MS2 predicts that MgAl2S4 (P-42m) has a volume per atom of 21.7 A^3/atom. When MgAl2S4 (Pnma) is measured, the volume is 19.10 Å³/atom (diffraction).
hybrid DFT (HSE06) predicts that Co₂CsP₂ (I4/mmm, #139) (uniaxial [001] strain of +1.6%) has a calculated bandgap energy of 0.00 eV.
DFT-PBEsol predicts that CdP₂Si (I-42d, #122) (+2% biaxial strain parallel to (100)) has a static εr of 13.7.
DFT (r2SCAN) gives AlN (F-43m, #216) (at 8 GPa) a calculated bandgap energy of 3.96 eV. In the lab, AlN (zinc blende, F-43m) at ambient pressure shows a band gap of 5.34 eV (indirect).